[r²SCAN] WIrPt2 [#119]: enthalpy of formation = -0.24 eV/atom
[r²SCAN+rVV10] Hg2TaF6 [#163]: net magnetic moment μ = 0.00 μB/atom
[r²SCAN] (101)-oriented ScGa3Al2 surface [#115]: E_surf = 0.90 J/m2
[r²SCAN+U] NaCu6O8 [#225]: compression modulus = 134 GPa
[r²SCAN] NaCuZnSiS4 [#82]: enthalpy of formation = -0.88 eV/atom
[r²SCAN] double perovskite Sr2ZnUO6: compression modulus = 127 GPa
[r²SCAN] Ta4Si3N8 [#194]: net magnetic moment μ = 0.00 μB/atom
[r²SCAN] (106)-oriented iron rhodium surface [#129]: E_surf = 2.20 J/m2
[r²SCAN+rVV10] Rb3CuO2 [P41212]: net magnetic moment μ = 0.00 μB/atom
[r²SCAN] ordered Mg0.7Zn0.3O [#47]: net magnetic moment μ = 0.00 μB/atom
[r²SCAN] Li5Ta6Se12 [P-31m]: ρ_calc = 7.97 g cm⁻³, formation energy ΔE_cp relative to the most competing phases = -3 meV atom⁻¹, E_coh = 4.88 eV/atom, N(E_F) = 0.19 per eV per atom
[r²SCAN] VRe4B3 [#140]: compression modulus = 368 GPa
[r²SCAN] (11-20)-oriented 8H-zinc monosulfide surface [#186]: ionization potential = 6.36 eV; vs experiment: ZnS (phase not stated): ionisation energy 7.5 eV
[r²SCAN+rVV10] cadmium(II) telluride [#61]: V/N = 34.9 Å^3/atom; vs experiment: CdTe (F-43m): volume 34.01 Å³/atom (diffraction)
[HSE06] Ga2Al4O9 [#165]: V/N = 8.8 Å^3/atom
[r²SCAN] cinnabar-type mercury(II) selenide [#154]: ρ_calc = 8.32 g cm⁻³, formation energy ΔE_cp relative to the most competing phases = -156 meV atom⁻¹, E_coh = 1.75 eV/atom; vs experiment: HgSe (F-43m): cohesive energy 1.82 eV per atom (298 K); HgSe (zincblende, F-43m): density 8.24 g/cm³
[r²SCANh] Sn7Ge15IrO44(AsO4) [#1]: net magnetic moment μ = 0.00 μB/atom
[r²SCAN+rVV10] La2TaRu3 [R-3m]: enthalpy of formation = -0.21 eV/atom
[r²SCAN+rVV10] Nb2Pt6B [#140]: V/N = 15.2 Å^3/atom
[PBEsol] (111)-oriented MgPt2Sn3 surface [#122]: E_surf = 0.92 J/m2
[r²SCAN] ordered Hf0.5Ti0.5C [#166]: ρ_calc = 9.17 g cm⁻³, formation energy ΔE_cp relative to the most competing phases = 47 meV atom⁻¹, E_coh = 7.55 eV/atom, N(E_F) = 0.12 per eV per atom
[r²SCAN+rVV10] Sn4Sb3 [R-3m]: shear modulus G = 30 GPa, Young's modulus (Y) = 74 GPa
[r²SCAN+rVV10] Tl2YSb4O12Cl [#148]: enthalpy of formation = -1.82 eV/atom
[HSE06] Ga2HfTeSe3 [#156]: calculated electronic band gap = 0.63 eV
[a hybrid's calculation of manganese's light (HSE06 ΔSCF on r²SCAN+U's structure, scaled to measurement)] Mg2CdS3 [#164]: luminescence energy of divalent manganese = 1.86 eV
[HSEsol] Mg11InSe8S4 [#1]: enthalpy of formation = -1.35 eV/atom
[r²SCAN+rVV10] KLi9Ba17Sc9Ge12Si6 [#25]: ρ_calc = 4.27 g cm⁻³, formation energy ΔE_cp relative to the most competing phases = 32 meV atom⁻¹, E_coh = 3.76 eV/atom, N(E_F) = 0.31 per eV per atom
[r²SCAN] GaTiO3 [C2/m]: enthalpy of formation = -2.59 eV/atom
[r²SCAN] Y2Co3GaO8 [#2]: ρ_calc = 5.37 g cm⁻³, formation energy ΔE_cp relative to the most competing phases = 99 meV atom⁻¹, E_coh = 5.70 eV/atom
[r²SCAN+rVV10] BaAgC4 [#191]: enthalpy of formation = -0.16 eV/atom
[r²SCAN] (101)-oriented Ag15CuGa8B8O32 surface [#5]: E_surf = 0.56 J/m2
[TASK] GaAlGeO5 [#14]: calculated offset of the lowest direct gap above the band gap from the TASK meta-GGA = 0.02 eV